{"formula": "AuAs", "sg": "I4/mmm, no. 139", "xc": "PET-MAD-S 1.6 (machine-learned potential)", "volume [Å³ per atom]": 20}
{"formula": "Al3Ru2Ca", "sg": "P4/mmm, no. 123", "xc": "DFT (PBEsol)", "volume [Å³ per atom]": 16}
{"formula": "RuCaP", "sg": "P4/nmm, no. 129", "xc": "DFT (PBEsol)", "volume [Å³ per atom]": 18}
{"formula": "phi-In2Ag", "xc": "r2SCAN+SOC", "volume [Å³ per atom]": 22, "expt.": "volume 22.17 Å³/atom (diffraction)"}
{"formula": "ZnK2O2", "sg": "I4/mmm, no. 139", "xc": "r2SCAN meta-GGA", "volume [Å³ per atom]": 20}
{"formula": "Ge2Bi2O5", "sg": "P-3m1, no. 164", "xc": "r2SCAN+rVV10", "volume [Å³ per atom]": 15}
{"formula": "InCo2Mg", "sg": "Fm-3m, no. 225", "xc": "r2SCAN+rVV10", "volume [Å³ per atom]": 14}
{"formula": "L12 Ni3Pt", "case": "(001) in-plane biaxial strain of +1%", "xc": "r2SCAN+rVV10", "volume [Å³ per atom]": 12}